Compound, Symmetry, Functional, Result, measured
wurtzite aluminium nitride, P63mc, HSEsol, cell length a 3.094 Å; unit-cell parameter c 4.945 Å, "a = 3.111, c = 4.978 Å (wurtzite, bulk macrocrystals)"
γ-titanium monoaluminide, P4/mmm, B3LYP, cell length a 2.827 Å; unit-cell parameter c 4.139 Å, "TiAl (tetragonal P4/mmm): a = 2.826, c = 4.074 Å (phase in multiphase Dy-doped Ti-Al alloy, XRD Rietveld refinement)"
orthorhombic Bi3CsSe5, Pnma, LAK, cell length a 23.064 Å; b-axis lattice constant 4.271 Å; unit-cell parameter c 12.791 Å, "a = 22.74, b = 4.171, c = 12.472 Å (293 K, diffraction, on the paper's own axes)"
AlMnCu2 Heusler alloy, -, LDA, cell length a 5.762 Å, "a = 5.95 Å (L21, 298 K)"